Within HSE06, LiCuO (space group Cmme) is found to have a mean atomic volume of 10.3 A^3/atom. Experimentally, LiCuO (I4/mmm) has a volume of 11.50 Å³/atom (diffraction).
Within r2SCAN, In8IrYb2 (space group #123) is found to have a total magnetic moment per atom of 0.00 Bohr magnetons per atom.
Within r2SCAN+rVV10, YSn4O13P3 (space group #173) is found to have a mean atomic volume of 13.8 A^3/atom.
Within HSE06, double perovskite AgRb2SbCl6 is found to have a calculated direct band gap of 3.25 eV.
AcSb2O4I (space group #12) was studied in r2SCAN+rVV10, where its mean atomic volume equals 20.4 A^3/atom.
Within PBEsol, Sc5Ga3 (space group P63/mcm) is found to have a mean atomic volume of 20.4 A^3/atom.
Within r2SCAN, SnAlY (space group #63) is found to have a r2SCAN logarithmically averaged phonon energy ħω_log of 14.8 meV and a r2SCAN-calculated λ × mean-squared phonon energy of 109 meV².
Within r2SCAN+rVV10, half-Heusler CoMnSb is found to have a mass per unit volume of 7.95 g/cm3, a decomposition energy ΔE_d (compound minus competing phases) of 58 meV atom⁻¹, a cohesive energy E_c of 3.90 eV atom⁻¹ and an electronic DOS g(E_F) of 0.66 per eV per atom.